First-principles data

[DFT (PBEsol)] Ac2MnO2Se2 [P-1], neutral O interstitial, 28-atom cell, from the pure elements: defect formation energy = -1.24 eV
[r²SCAN+D3(BJ)+SOC] AlCuPt2 [No. 139], tin at the aluminum position, on 1 of 8 sublattice sites: density of states within about 0.4 eV of the Fermi level = 0.242 states/eV per atom
[PET-OMAD-S (machine-learned potential)] LiInTe2 [Pnnm]: volume = 26.7 Å³/atom
[DFT (PBEsol)] Rh2CaGe2 [No. 129], neutral rhodium-site vacancy (5-fold site), 30 atoms/cell: density of states within about 0.4 eV of the Fermi level = 0.444 states/eV per atom
[hybrid DFT (HSE06)] Sn3AlCa4(101) [No. 140], 10.6 Å slab: electron affinity = 3.06 eV
[r²SCAN+rVV10] Sn3GeS3Se5 [P3m1]: lattice constant a = 3.709 Å, lattice constant c = 24.40 Å
[DFT (PBEsol)] Fe4Mn(001) [No. 139], 7.0 Å slab: mean distance to the nearest neighbour = 2.401 Å, distance between the film's outermost nuclei = 5.583 Å, shortest distance between two atoms = 2.396 Å
[r²SCAN+SOC] Ca2Zn7Al [P-4m2], Ta substituting for Ca, 1 in 8: density of states within about 0.4 eV of the Fermi level = 0.397 states/eV per atom
[DFT (r2SCAN)] MnLiSb [No. 129]: lattice constant a = 4.522 Å, lattice constant c = 6.612 Å
[OFR2] Al3In3S2Te4 [No. 8]: calculated band gap = 1.44 eV
[DFT (PBEsol)] Heusler Fe2TiSi(110), 8.0 Å slab: work function = 4.51 eV
[hybrid DFT (HSE06)] Mg3AgIn12 [P4/mmm], neutral Mg vacancy (site 1 of 2), 32-atom cell, from the pure elements (remark: doubtful: it includes the strain energy of another functional's geometry): defect formation energy = 0.45 eV
[DFT-LDA] VZrHfS6 [No. 146]: density of states within about 0.2 eV of the Fermi level = 0.539 states/eV per atom, spin polarisation near the Fermi level = 95.43 %, largest spin moment on one atom = 0.954 μB
[DFT (r2SCAN)] Au3Rb2CsSb2 [No. 12]: onset of strong absorption (10 per μm) = 1.972 eV, reflectance at 589 nm = 40.54 %, refractive index at 589 nm = 4.294, extinction coefficient at 589 nm = 0.927, refractive index at 193 nm = 1.250, extinction coefficient at 193 nm = 1.297
[rVV10+SOC] CoMnTe2 [No. 115], nanosheet, layer number N = 1 (remark: doubtful: the cells may be in different spin or electronic states, so their differences needn't come from the stated change): work function = 4.54 eV
[HSE03] ordered Cd0.2Hg0.2Zn0.6Se(100) [No. 44], 4.1 Å slab: calculated band gap = 2.41 eV
[DFT (r2SCAN)] WCuAl [P3112], (0001) surface, 10.6 Å film: work function = 4.55 eV
[DFT (r2SCAN)] Mo3NbAs6 [No. 8], neutral arsenic-site vacancy (site 4 of 6), supercell size: 30 atoms, reference: pure elements: defect formation energy = 2.96 eV
[HISS] MoTe2 [No. 186], nanosheet, 3-layer-thick film: calculated smallest direct gap = 1.470 eV; vs measured: bulk MoTe2 (P63/mmc): smallest direct gap 1.03 eV (room-temperature photoluminescence)
[DFT-LDA] GaZn2Sc3 [No. 164], zirconium at the scandium position (8-fold site), on 1 of 18 sublattice sites: density of states within about 0.4 eV of the Fermi level = 0.751 states/eV per atom
[vdW-DF3-opt1] ordered SrMg0.5Zn0.5, (110) surface slab, with a thickness of about 14 Å, orientation given in the ordered crystal's own axes: work function = 2.92 eV
[AM05] Al5Co [No. 140], neutral cobalt-site vacancy, Al-rich case, periodic cell with 24 atoms (remark: doubtful: it includes the strain energy of another functional's geometry): defect formation energy = 1.41 eV
[PET-OMat-S (machine-learned potential)] NiZn6 [Cmcm], neutral Zn vacancy (next to 2 Ni and 9 Zn), 28-atom cell, Ni-rich: defect formation energy = 0.69 eV
[hybrid DFT (HSE06)] MgAs2, (001) surface slab, thickness ≈ 8 Å: ionization energy = 4.86 eV